Simulation summary

GGA-PBEsol gives tetragonal Ag4Si (silver silicide) in P-421c, #114 a density of states N(E) averaged over approximately E_F ± 0.2 eV of 0.093 states/eV per atom, a modulus of rigidity (Hill average) of 39.70 GPa, a Young's modulus (Voigt–Reuss–Hill average) of 105.3 GPa, an elastic stiffness coefficient c11 of 135.6 GPa, an elastic stiffness coefficient c12 of 83.09 GPa and an elastic stiffness coefficient c13 of 81.21 GPa.
vdW-DF-cx gives the Pb_{Al} defect in rhombohedral LaAlO3 (7.14% Pb-doped) a calculated maximum bandgap in the neighbourhood of the Fermi energy of 2.482 eV and a calculated occupied-unoccupied gap of 0.265 eV. When undoped LaAlO3 (R-3c) is measured, the band gap is 5.6 eV (single crystal, optical measurement).
PET-OMat-S (machine-learned potential) gives the neutral v_{Ti} defect (site 3 of 4) in monoclinic ZrNbTi6Si8 (zirconium niobium titanium silicide) in P2/m, #10 (32-atom supercell, elemental reference states) a formation energy of 1.93 eV.
r²SCAN predicts that a thin film exposing the (110) face of Sc-Ni-Al compound Sc2NiAl (≈9 Å thick, Al → Ga substitution at the outermost Al sites) has a work function Φ of 3.64 eV.
HSE gives a (110) slab of orthorhombic Al2NP in Pmc21, #26 (film thickness 6.0 Å) a surface energy per unit area of 0.91 J m-2.
HSE gives monoclinic HfGe3O8 in C2/m, #12 a calculated maximum bandgap in the neighbourhood of the Fermi energy of 3.934 eV and a calculated occupied-unoccupied gap of 3.934 eV.
r²SCAN gives the neutral v_{Al} defect (site 2 of 8) in monoclinic Al8N7P in Cm, #8 (32 atoms/cell) an average displacement of first-nearest-neighbor atoms away from the defect site of -0.156 Å and a max. displacement of host atoms of 1.855 Å.
r²SCAN predicts that orthorhombic PbHgSn2Se4 (lead mercury tin selenide) in Cccm, #66 has a density ρ of 7.418 g/cc, a mean NN distance of 2.969 Å, a lattice constant a of 8.428 Å, a b-axis length of 12.12 Å, a lattice parameter c of 8.428 Å and an average distance from Hg to its 6 nearest neighbors of 3.018 Å.
r²SCAN gives a (110) slab of tetragonal Zr-Pt-Ga-Bi compound Zr2Pt2GaBi in I-42d, #122 (film thickness 8.9 Å) a surface energy per unit area of 1.67 J m-2.
PET-OMat-S (machine-learned potential) predicts that the neutral Va_{Ta} defect in tetragonal Ta-V-Pd compound Ta2VPd9 in P4/mmm, #123 (24-atom supercell, elemental reference states) (remark: not the ground state) has a formation energy of 1.01 eV.
GGA-PBEsol gives a thin film exposing the (10-10) face of Sc-Pt-Ga compound Sc3Pt2Ga3 (thickness ≈ 12 Å, indices referred to the ordered cell) a density of states N(E) averaged over approximately E_F ± 0.2 eV of 0.552 states/eV per atom.
GGA-PBEsol predicts that monoclinic Mn2Ag2AlS6 (manganese silver aluminum sulfide) in C2/m, #12 has a ΔH_f of -0.56 eV per atom.
GGA-PBEsol predicts that the Cd_{In} defect (next to 4 Ag and 8 Ti) in orthorhombic Ti-Ag-In compound Ti4AgIn3 in Fmmm, #69 (substituted fraction x = 1/12) has a density of states N(E) averaged over approximately E_F ± 0.4 eV of 1.030 states/eV per atom.
PET-OMat-S (machine-learned potential) predicts that the neutral B_{i} defect in tetragonal V-Pt compound V2Pt3 in I4/mmm, #139 (supercell of 25 atoms, under platinum-rich conditions) has a formation energy of 1.11 eV.
LDA gives a (11-20) slab of rhombohedral Mo4C3 (molybdenum carbide) in R3m, #160 (film thickness 6.0 Å) (remark: doubtful: it includes the strain energy of another functional's geometry) a surface energy per unit area of 3.09 J m-2.
GGA-PBEsol predicts that the neutral N_{i} defect in trigonal Ru-Ga-Al compound RuGa2Al6 in P31m, #157 (27-atom supercell, elemental reference states) has a formation energy of -0.52 eV.